Calculated properties

r2SCAN+D3(BJ) run on Ta2SnS4Se2 in P3m1, -1.2% biaxial strain in the (0001) plane finished: mean atomic volume = 21.4 Å3/atom
DFT-PBEsol run on PtZnPb₂O₆ in R3, No. 146, R3 order with 68% unlike pairs finished: mean atomic volume = 12.6 Å3/atom
DFT-r2SCAN run on ZnIn₄Sb₄S in R3m, No. 160 finished: mean atomic volume = 32.4 Å3/atom
DFT-PBEsol run on HMnOI in Pmc2₁, No. 26, -2% biaxial strain in the (010) plane finished: mean atomic volume = 15.5 Å3/atom
HSE03 run on PdCu₂Cd₂ in R3̄m, No. 166 finished: mean atomic volume = 16.1 Å3/atom
DFT-PBEsol run on MgSc₃O in Cmmm, No. 65 finished: mean atomic volume = 17.8 Å3/atom
MACE-MPA-0 (machine-learned potential) run on TaMo4 in C2/m finished: mean atomic volume = 16.2 Å3/atom
DFT-HSE06 run on CdPb₄S₅ in I4/mmm, No. 139 finished: mean atomic volume = 25.8 Å3/atom
HISS run on Pt2Mo-type VNi₂, +2.4% biaxial strain in the (001) plane finished: mean atomic volume = 11.2 Å3/atom; vs expt.: unstrained VNi2 (Immm): volume = 11.57 Å³/atom (diffraction)
DFT-r2SCAN run on ScCuPb in P6̄2m, No. 189, +0.8% biaxial strain in the (10-10) plane finished: mean atomic volume = 20.1 Å3/atom
DFT-HSE06 run on TaNb₆WC₄ in P3m1, No. 156, at 8 GPa finished: mean atomic volume = 13.3 Å3/atom
HSE06+D3(BJ) run on TaNbSe in P4mm, No. 99 finished: mean atomic volume = 17.3 Å3/atom
DFT-r2SCAN run on ordered PbHf₀.₅Ti₀.₅O₃ in P4/mmm, No. 123, P4/mmm order with 67% unlike pairs finished: mean atomic volume = 13.1 Å3/atom
r2SCAN+rVV10 run on Zr₃PdNiCuAl₃ in P6̄, No. 174, +0.75% biaxial strain in the (11-20) plane finished: mean atomic volume = 16.7 Å3/atom
r2SCAN-L run on Au3Al in I4/mmm finished: mean atomic volume = 17.1 Å3/atom
DFT-r2SCAN run on SrAlO₃ in Pm3̄m, No. 221 finished: mean atomic volume = 10.9 Å3/atom